Computed values

Pb2HfTiO6 [P4/mmm, #123] was studied in r2SCAN+rVV10, where its volume equals 13.0 Å3/atom.
copper gallium disulfide [Amm2, #38] was studied in SevenNet-0+D3(BJ) (machine-learned potential), where its volume equals 18.6 Å3/atom. In experiments on CuGaS2 (I-42d), the volume is 18.72 Å³/atom (diffraction).
Within vdW-DF-C09, RhNi2Cu2 [I4/mmm, #139] (in the CoNi2Cu2 lattice) is found to have a magnetic moment per atom of 0.23 μ_B/atom.
In4Ga3P2As5 [R3m, #160] was studied in PBE, where its unit cell dimension a equals 4.195 Å, its c lattice constant equals 72.31 Å, its ρ_calc equals 4.996 g/cm^3, its mean nearest-neighbour (NN) spacing equals 2.536 Å, its minimum distance from Ga to its nearest neighbors equals 2.481 Å and its longest Ga–X distance (X = first-shell neighbor) equals 2.545 Å.
PtFeCo3Ni3 [P4mm] (-1.5% biaxial strain in the (001) plane) was studied in PBE, where its N(E) within ~0.2 eV of EF equals 1.144 states/eV per atom, its spin polarization near the Fermi level equals -65.96 %, its maximum atom-resolved spin moment equals 2.729 μ_B, its energy difference ΔE with respect to the unstrained lattice equals 4.609 meV atom⁻¹ and its average of the two in-plane principal stresses (tension taken as positive) equals -3.745 GPa.
Within MACE-MPA-0 (machine-learned potential), rock-salt barium monoselenide [Fm-3m, #225] (biaxially strained by +1.6% in the (001) plane) is found to have an energy difference ΔE with respect to the unstrained lattice of 5.294 meV atom⁻¹ and an average of the two in-plane principal stresses (tension taken as positive) of 1.366 GPa.
Ca3BiCl3 [Pm-3m, #221] was studied in PET-OMat-S+D3(BJ) (machine-learned potential) (remark: without LO-TO splitting), where its ω_max(Γ) equals 253 cm⁻¹.
AlB2-type NbB2 [P6/mmm] (at 2.5 GPa) was studied in PBE, where its volumetric change equals -0.852 %.
Within PBEsol, W3Pt [Cmmm, #65] (pressurized to 4.5 GPa) is found to have a N(E) within ~0.2 eV of EF of 0.541 states/eV per atom and a mean carrier speed at the Fermi energy of 5.704 10⁵ m/s.
Ta3NiC4 [Immm, #71] was studied in PET-OMat-S (machine-learned potential), where its G_Hill equals 143.3 GPa, its Young's modulus (Voigt–Reuss–Hill average) equals 370.0 GPa, its polycrystalline Poisson's ratio ν (Hill average) equals 0.291, its longitudinal sound speed in the polycrystalline material equals 6.128 km/s, its speed of sound (shear waves, polycrystal) equals 3.328 km/s and its θD from elastic constants equals 506.1 K.
Within GFN1-xTB (tight binding), Co3NiSi4 [R3] (+3% biaxial strain in the (0001) plane) is found to have a volume of 12.0 Å3/atom.
GaAlAsSb [R3m, #160] (biaxially strained by +1.6% in the (0001) plane) was studied in HSE06@PBE, where its theoretical energy band gap equals 0.73 eV.